GGA-PBEsol predicts that BaAsH (space group P21/m, no. 11) has a transverse elastic wave velocity in the polycrystal of 1.950 km/s and an elastic Debye temperature θ_D of 220.7 K.

GGA-PBEsol predicts that MgHgTe2 (space group Pmn21) has a transverse elastic wave velocity in the polycrystal of 1.439 km/s and an elastic Debye temperature θ_D of 148.9 K.

GGA-PBEsol predicts that Ca4Au4AsP3 (space group Imm2) has a transverse elastic wave velocity in the polycrystal of 2.283 km/s and an elastic Debye temperature θ_D of 276.2 K.

PET-OMat-S (machine-learned potential) predicts that Mg4La5Y3 (space group I4/mmm, no. 139) has a transverse elastic wave velocity in the polycrystal of 1.970 km/s and an elastic Debye temperature θ_D of 205.8 K.

PET-OMat-S (machine-learned potential) predicts that FeRuRh10 (space group C2/m, no. 12) (remark: not the ground state) has a transverse elastic wave velocity in the polycrystal of 3.480 km/s and an elastic Debye temperature θ_D of 478.0 K.

PET-OMAD-S (machine-learned potential) predicts that ordered Ta0.75Nb0.25As (space group C2, no. 5) has a transverse elastic wave velocity in the polycrystal of 2.766 km/s and an elastic Debye temperature θ_D of 356.3 K.

GGA-PBEsol predicts that CuNb2S6 (space group P-1, no. 2) has a transverse elastic wave velocity in the polycrystal of 2.406 km/s and an elastic Debye temperature θ_D of 290.2 K.

LDA gives NaAgTe (space group Cmme, no. 67) a transverse elastic wave velocity in the polycrystal of 1.340 km/s and an elastic Debye temperature θ_D of 147.1 K.

r²SCAN gives VRh (space group Cmmm, no. 65) a transverse elastic wave velocity in the polycrystal of 3.191 km/s and an elastic Debye temperature θ_D of 448.1 K.

GGA-PBEsol predicts that MnPtCoNi5 (space group P4/mmm, no. 123) has a transverse elastic wave velocity in the polycrystal of 3.068 km/s and an elastic Debye temperature θ_D of 454.4 K.

GGA-PBEsol gives V3Mn2Fe (space group P4/mmm, no. 123) a transverse elastic wave velocity in the polycrystal of 3.775 km/s and an elastic Debye temperature θ_D of 558.9 K.

GGA-PBEsol gives NiFe2ZnN (space group P4/mmm, no. 123) a transverse elastic wave velocity in the polycrystal of 3.481 km/s and an elastic Debye temperature θ_D of 531.0 K.

PET-MAD-S 1.6 (machine-learned potential) predicts that ordered FrRb1.5K0.5H3 (space group Cm, no. 8) has a transverse elastic wave velocity in the polycrystal of 1.613 km/s and an elastic Debye temperature θ_D of 173.3 K.

GGA-PBEsol gives ordered YSb0.5As0.5 (space group P4/mmm, no. 123) a transverse elastic wave velocity in the polycrystal of 2.772 km/s and an elastic Debye temperature θ_D of 308.0 K.

SevenNet-l3i5 (machine-learned potential) predicts that V2MoCo9 (space group P-3m1) has a transverse elastic wave velocity in the polycrystal of 3.412 km/s and an elastic Debye temperature θ_D of 510.3 K.

GGA-PBEsol gives ordered AlP0.6As0.4 (space group I-4m2, no. 119) a transverse elastic wave velocity in the polycrystal of 3.840 km/s and an elastic Debye temperature θ_D of 458.3 K.

PET-OMat-S (machine-learned potential) gives K3Rh3TeSe5 (space group Cm, no. 8) a transverse elastic wave velocity in the polycrystal of 2.136 km/s and an elastic Debye temperature θ_D of 244.6 K.

GGA-PBEsol gives BeZn2S3 (space group Imm2) a transverse elastic wave velocity in the polycrystal of 3.359 km/s and an elastic Debye temperature θ_D of 430.6 K.

GGA-PBEsol gives ordered MgAs0.5P1.5 (space group C2, no. 5) a transverse elastic wave velocity in the polycrystal of 2.671 km/s and an elastic Debye temperature θ_D of 318.7 K.

GGA-PBEsol gives ordered Ba0.5Sr0.5ZrO3 (space group R3, no. 146) a transverse elastic wave velocity in the polycrystal of 2.927 km/s and an elastic Debye temperature θ_D of 393.2 K.

GGA-PBEsol gives ordered Ga0.4Al0.6As (space group C2, no. 5) a transverse elastic wave velocity in the polycrystal of 3.069 km/s and an elastic Debye temperature θ_D of 358.0 K.

GGA-PBEsol gives LaCoAs (space group I41md, no. 109) a transverse elastic wave velocity in the polycrystal of 2.301 km/s and an elastic Debye temperature θ_D of 285.1 K.

r²SCAN predicts that LuMoN3 (space group Cmcm, no. 63) has a transverse elastic wave velocity in the polycrystal of 3.114 km/s and an elastic Debye temperature θ_D of 440.5 K.

MACE-MPA-0 (machine-learned potential) predicts that ordered ZnSn0.5Si0.5As1.5P0.5 (space group P1, no. 1) has a transverse elastic wave velocity in the polycrystal of 2.515 km/s and an elastic Debye temperature θ_D of 292.6 K.

PET-OMat-S+D3(BJ) (machine-learned potential) predicts that KNa2TlBrCl3 (space group Pm, no. 6) has a transverse elastic wave velocity in the polycrystal of 1.752 km/s and an elastic Debye temperature θ_D of 192.5 K.

r²SCAN gives PtCu (space group Pmmn, no. 59) a transverse elastic wave velocity in the polycrystal of 1.830 km/s and an elastic Debye temperature θ_D of 257.6 K. Measurements on PtCu (R-3m) find a Debye temperature of 314 K (from the low-temperature heat capacity, on a sample with 50.44 at.% Pt).

MACE-MPA-0 (machine-learned potential) gives ordered Mg0.5Hg0.25Zn0.25Te0.5S0.5 (space group Fmm2, no. 42) a transverse elastic wave velocity in the polycrystal of 1.863 km/s and an elastic Debye temperature θ_D of 203.1 K.

GGA-PBEsol predicts that ordered Zn0.4Cd0.6Se0.2S0.8 (space group Cm, no. 8) has a transverse elastic wave velocity in the polycrystal of 2.133 km/s and an elastic Debye temperature θ_D of 251.0 K.

SevenNet-l3i5 (machine-learned potential) predicts that PbB2ZrS5O (space group P1, no. 1) has a transverse elastic wave velocity in the polycrystal of 1.910 km/s and an elastic Debye temperature θ_D of 230.4 K.

LDA predicts that ordered In0.25Al0.75As0.25Sb0.75 (space group R3m, no. 160) has a transverse elastic wave velocity in the polycrystal of 2.565 km/s and an elastic Debye temperature θ_D of 279.8 K.

PET-OMAD-S (machine-learned potential) gives Pt2SO (space group Fmmm) a transverse elastic wave velocity in the polycrystal of 1.618 km/s and an elastic Debye temperature θ_D of 220.3 K.

HSE gives Ti3GeN4O2 (space group P1, no. 1) a transverse elastic wave velocity in the polycrystal of 3.364 km/s and an elastic Debye temperature θ_D of 448.9 K.